Computed values

grattarolaite (Fe$_3$O$_7$P); r2SCAN+U; largest atomic moment 3.85 μB; magnetisation 0.00 T; lead of parallel spins over the best other order -171 meV per magnetic atom; vs experiment: ordered moment = 4.3 μB (rhombohedral, non-centrosymmetric, powder, for Fe)
monoclinic palladium selenide Pd$_5$Se$_2$ (space group No. 15); DFT (r2SCAN); magnetic moment 0.0 μB per atom
CaSiAs2S6 (space group C2); DFT (r2SCAN); density 2.53 g/cm³; energy above competing phases 15 meV/atom; cohesive energy 3.82 eV/atom
cubic sodium cuprate(III) (NaCuO$_2$) (space group No. 227); hybrid DFT (HSE06); calculated least direct gap 2.12 eV; density 4.99 g/cm³; energy above competing phases 101 meV/atom
hexagonal HfO$_4$C (space group No. 187); r2SCAN+rVV10; calculated band gap 4.7 eV
monoclinic strontium tin niobium nitride SrSnNbN$_3$ (space group No. 14); DFT (r2SCAN); volume 16 Å³ per atom
NiAs-type vanadium monotelluride; hybrid DFT (HSE06); calculated least direct gap 1.36 eV; density 6.38 g/cm³; energy above competing phases -155 meV/atom
cubic calcium pyroantimonate (Ca$_2$Sb$_2$O$_7$) (space group No. 227); DFT (r2SCAN); shear modulus 105 GPa; Young's modulus 259 GPa
triclinic In$_4$As$_2$S$_3$ (space group No. 1); r2SCAN+rVV10; formation energy -0.6 eV per atom
Co3Rh5 (space group P63/mmc), double counting: fixed, bands: r2scan, kelvin: 600; r2SCAN+DMFT at 600 K with a fixed double counting, paramagnetic; paramagnet's gap by DMFT 0.0 eV; paramagnet's largest lasting local moment along one axis by DMFT 0.86 μB; largest instantaneous local moment along one axis by DMFT 1.68 μB
tetragonal hafnium tungsten aluminum silicide Hf$_4$WAl$_2$Si (space group No. 140); hybrid DFT (HSE06); calculated band gap 0.0 eV
monoclinic AlNi$_4$Hg$_2$LiO$_8$ (space group No. 10); r2SCAN+U; volume 11 Å³ per atom
NbMn3Ir5 (space group R3); DFT (r2SCAN); shear modulus 126 GPa; Young's modulus 320 GPa
rhombohedral thorium gallium phosphide Th$_3$Ga$_2$P$_2$ (space group No. 166); DFT (r2SCAN); volume 24 Å³ per atom
rhombohedral W$_2$ScFeO$_6$F$_6$ (space group No. 146); r2SCAN+U+rVV10; magnetic moment 0.0 μB per atom
Mg9N2Te6 (space group I-43m); r2SCAN+rVV10; density 3.97 g/cm³; cohesive energy 3.18 eV/atom
cubic Fe$_6$CoPt intermetallic (space group No. 200), (211) surface; DFT (r2SCAN); surface energy 2.3 J/m²
orthorhombic Na$_2$GeS$_3$ (310) (space group No. 36); DFT (r2SCAN) (remark: perhaps lowered by a distortion); surface energy 0.3 J/m²
monoclinic Ni$_2$Si$_3$O$_{12}$C$_2$ (space group No. 12); r2SCAN+U; volume 10 Å³ per atom
rhombohedral Mo$_2$MnIr$_9$ intermetallic (space group No. 166), (10-11) surface; r2SCAN+rVV10; surface energy 3.4 J/m²
V2MnC (space group P6_3/mmc); DFT (r2SCAN); volume 12 Å³ per atom
orthorhombic yttrium gallium nitride YGa$_3$N$_4$ (space group No. 31); DFT (r2SCAN); volume 12 Å³ per atom
rhombohedral sodium bismuth technetium oxide NaBiTc$_2$O$_6$ (space group No. 155); SCAN; largest atomic moment 1.50 μB; magnetisation 0.00 T; lead of parallel spins over the best other order -269 meV per magnetic atom
monoclinic ZrY$_2$GeSe$_6$ (space group No. 14); HSE06+D3; formation energy -1.6 eV per atom